Formula, Symmetry, Case, expt., Method, Remark, Result
ZrPtS4, "P2/m, No. 10", +2.25% [010]/[001] shear strain, -, GW (G₀W₀@LDA), -, theoretical VBM–CBM gap 1.20 eV
Pb2TiSnO6, "I4mm, No. 107", ε_biax = +0.8% in the (001) plane, -, LDA, doubtful, harmonic average of the effective mass of holes over crystal directions 0.615 mₑ
Gd3Au2HgGa8, "Immm, No. 71", -, -, PBE+U, -, cell length a 4.335 angstrom; lattice parameter b 10.19 angstrom; unit cell dimension c 12.73 angstrom
CaGa2, "R-3m, No. 166", -, -, WC, -, N(E) within ~0.2 eV of E_F 0.500 states/eV per atom; ⟨v_F⟩ 6.767 10⁵ m/s
La3Ge2N3O4, "Immm, No. 71", -, -, RPBE, -, theoretical VBM–CBM gap 0.00 eV
CePbIn2O6, "R32, No. 155", -, -, HSE06, -, theoretical minimum vertical band gap 1.659 eV
zinc-blende tantalum(III) nitride, -, -, -, PBE, -, N(E) within ~0.2 eV of E_F 0.622 states/eV per atom; ⟨v_F⟩ 3.876 10⁵ m/s
wurtzite indium monophosphide, "P6_3mc, No. 186", +2% uniaxial deformation along [0001], unstrained InP (F-43m): volume 25.27 Å³/atom (diffraction), Vashishta (force field), -, volume 26.0 A^3/atom